the AlPt2La(0001) surface (#194) was studied in r2SCAN, where its WF equals 1.78 eV. the NaTeO3F(001) surface (#14) was studied in r²SCAN+rVV10, where its surface energy per unit area equals 0.39 J/m2. Within r²SCAN+U, TiCu3O4 (#2) is found to have a cell volume per atom of 11.5 Å³ per atom. Within an optimally tuned hybrid with spin-orbit coupling, Ag2BaGeS4 (#23) is found to have a calculated energy band gap of 2.04 eV. As measured, Ag2BaGeS4 (I-42m) has a band gap of 2.02 eV (powder, UV-Vis-NIR diffuse reflectance). Within r2SCAN, BiPm3O6 (#206) is found to have a volumetric mass density of 7.30 g/cc and a ΔE vs. competing phases of 40 meV/atom. Within HSE06, Sn3HfBi4Ba4K4O24 (#69) is found to have a calculated band gap in the presence of spin-orbit coupling of 0.77 eV. The (221) surface of Mg3Cu2 (P4132) was studied in LDA, where its surface energy per unit area equals 1.09 J/m2. Li3La4ZnSbO4Te3 (Cm) was studied in r2SCAN, where its shear modulus μ equals 35 GPa and its Young's modulus of elasticity equals 87 GPa. Within r2SCAN, TaNbC2 (P4/nmm) is found to have a net magnetization of 0.00 μB/atom. Within r²SCAN+U (on a learned potential's structures, which DFT didn't relax again where its forces were small, with any size correction from that potential's own relaxations), MgNiO2 (C2/m) (ion: O, by: vacancy, directions: 1) (remark: here with no correction for the supercell's size) is found to have an O vacancy migration barrier along the lowest-energy path of 2.23 eV. Within r2SCAN, BeGeAs2 (I-42d) is found to have an ε_elec from r2SCAN of 11.08. Within r²SCANh, GeSiO4 (C2221) is found to have a calculated energy band gap of 6.24 eV. Within r2SCAN, ZrNa2TeO6 (#146) is found to have an incompressibility of 77 GPa. Within r²SCAN+rVV10, InZn2LiTe4 (#17) is found to have a net magnetization of 0.00 μB/atom. the Al3OsLu2(11-20) surface (#166) was studied in r2SCAN, where its WF equals 4.09 eV. Within r2SCAN, the PtPd6GeTe2(105) surface (#107) is found to have a surface energy per unit area of 0.63 J/m2. the WV(116) surface (#74) was studied in r2SCAN, where its surface energy per unit area equals 3.48 J/m2. Within DD-r²SCANH with spin-orbit coupling, (XeF2)(TeF6) (R-3) is found to have a DD-r²SCANH E_g(min. direct) − E_g(fundamental) of 0.08 eV. Sc4Hf4C6Bi (#10) was studied in r2SCAN, where its volumetric mass density equals 8.11 g/cc, its ΔE vs. competing phases equals 5 meV/atom, its E_coh per atom equals 6.88 eV/atom and its DOS at the Fermi level equals 0.18 per eV per atom. the ZnCu2Zr(111) surface (#225) was studied in r2SCAN, where its surface energy per unit area equals 1.94 J/m2. AgBiO3 (Pn-3) was studied in r2SCAN, where its net magnetization equals 0.00 μB/atom. Within r2SCAN, Sr15Mg16Si16 (I4mm) is found to have a shear modulus μ of 31 GPa and a Young's modulus of elasticity of 75 GPa. Pt2ReTa4 (#129) was studied in r2SCAN, where its E_form equals -0.54 eV/atom. CuLaOSe (#129) was studied in r2SCAN, where its ε_elec from r2SCAN equals 7.15.